Computed values

Task: estimate the PET-MAD-S 1.6 (machine-learned potential) result for ZrV3C4 (space group R-3m).
Answer: formation energy -0.64 eV/atom

Task: estimate the MS2 result for Sc2GaAlO6 (space group R3).
Answer: hole mass (harmonic mean over directions) 1.570 m_e

Task: estimate the rVV10 result for hexagonal tungsten disulfide.
Answer: mean electron effective mass 0.56 m_e

Q: What does DFT-LDA give for Sr2TiBiSe6 (space group P4/mmm)?
A: The density of states within about 0.2 eV of the Fermi level is 0.478 states/eV per atom.

Q: What does optB88-vdW give for GaInN2 (space group P3m1)?
A: The formation energy is -0.21 eV/atom.

Task: estimate the DFT-LDA result for PbSi4C3Ge2 (space group R3m) (remark: doubtful: it includes the strain energy of another functional's geometry).
Answer: formation energy 0.13 eV/atom

Task: estimate the MEAM (force field) result for NiPt (space group R-3m) (ε_[0001] = +1.2%, uniaxial).
Answer: energy relative to the unstrained cell 1.278 meV/atom and uniaxial stress, positive in tension 2.582 GPa

Q: What does PBE+U give for GdFe2BC (space group Cmcm)?
A: The net magnetic moment is 1.05 μB/atom.

Task: estimate the HSE06@PBE result for hafnium silicate (HfSiO4) (space group I-4m2) ((001) in-plane biaxial strain of +1.5%, no out-of-plane cell relaxation).
Answer: calculated band gap 5.92 eV
Measurements on unstrained HfSiO4 (amorphous) find a band gap of 6.0 eV.

Q: What does PET-OMat-S (machine-learned potential) give for simple cubic bismuth (space group Pm-3m)?
A: The energy relative to the R-3m structure is 53.10 meV/atom.

Q: What does GGA-PBE give for TaTi4C5 (space group R-3m) ((0001) in-plane biaxial strain of +1.5%, no out-of-plane cell relaxation)?
A: The density of states within about 0.2 eV of the Fermi level is 0.215 states/eV per atom.

Task: estimate the r2SCAN+D3(BJ) result for Mo2S3Se (space group P3m1) (at 1.5 GPa).
Answer: lattice constant a 3.187 Å, lattice constant c 12.24 Å, density 5.660 g/cm³, mean distance to the nearest neighbour 2.417 Å and mean distance from the Mo site to its 6 nearest neighbours 2.427 Å

Task: estimate the GGA-PBEsol result for Al4N2PAs (space group Pm).
Answer: density of states within about 0.2 eV of the Fermi level 0.090 states/eV per atom

Q: What does r²SCAN give for InGa2AlO6 (space group Cm) (at 9 GPa)?
A: The mean electron effective mass is 0.27 m_e.

Task: estimate the HSE06@PBE result for an atomically thin sheet of boron nitride (BN) (biaxially strained in plane by +1%).
Answer: calculated smallest direct gap 6.055 eV

Q: What does GGA-PBEsol give for Sc2GaAlN4 (space group P3m1) (-1% biaxial strain in the (0001) plane)?
A: The energy relative to the unstrained cell is 2.038 meV/atom and the mean in-plane stress, positive in tension is -2.616 GPa.

Task: estimate the r2SCAN+D3(BJ) result for LiGeH3O3 (space group Pna21).
Answer: calculated smallest direct gap 4.419 eV

Task: estimate the GGA-PBEsol result for ScPdSn (space group F-43m).
Answer: volume 21.1 Å³/atom

Q: What does GGA-PBEsol give for IrCu7 (space group P4/mmm) (ε_[110] = -0.75%, uniaxial)?
A: The mean transverse strain is 0.261 %.

Task: estimate the PBE+U result for RbHoFeF6 (space group Imma).
Answer: volume 19.7 Å³/atom

Q: What does GGA-PBEsol give for InAlPAs (space group R3m) (on the lattice of InGaPAs)?
A: The mean distance to the nearest neighbour is 2.472 Å and the mean distance from the Al site to its 4 nearest neighbours is 2.446 Å.

Q: What does rev-vdW-DF2 give for alpha-SnS (space group Pnma) (-1.5% biaxial strain in the (100) plane)?
A: The longest distance from Sn to its first shell of neighbours is 2.690 Å and the strain normal to the (100) plane is 0.854 %.

Task: estimate the DFT-LDA result for Si3Ge2Sn (space group Imm2) ((001) plane strained biaxially by +1.2%) (remark: doubtful: the gap is so narrow that the bands may be crossed or inverted).
Answer: calculated smallest direct gap 0.054 eV

Q: What does PET-MAD-S 1.6 (machine-learned potential) give for AlSc3O6 (space group R3) (ε_[0001] = +3%, uniaxial)?
A: The volume is 11.0 Å³/atom.

Task: estimate the TPSS result for chromium(II) iodide (CrI2) (space group P21).
Answer: mean electron effective mass 0.97 m_e

Q: What does r²SCAN give for GeSiO4 (space group P321)?
A: The calculated smallest direct gap is 4.637 eV.

Task: estimate the AM05 result for cubic strontium zirconate.
Answer: volume 14.2 Å³/atom
When SrZrO3 (Pnma) is measured, the volume is 13.79 Å³/atom (diffraction).

Task: estimate the GLLB-SC result for W2Mo2SSe7 (space group P3m1) ((0001) plane strained biaxially by -0.5%).
Answer: calculated band gap 1.07 eV

Q: What does SevenNet-l3i5 (machine-learned potential) give for CuBi (space group P63/mmc)?
A: The volume is 21.8 Å³/atom.

Q: What does WC give for SrMg (space group Pm-3m) (at 1 GPa)?
A: The density of states within about 0.2 eV of the Fermi level is 0.868 states/eV per atom and the mean Fermi velocity is 4.657 10⁵ m/s.

Task: estimate the GGA-PBEsol result for LuYZrTa (space group Pmm2) ((001) plane strained biaxially by -2.25%).
Answer: volume 23.0 Å³/atom

Task: estimate the rev-vdW-DF2 result for HfNb2O6 (space group C222) (remark: doubtful: it includes the strain energy of another functional's geometry).
Answer: formation energy -2.66 eV/atom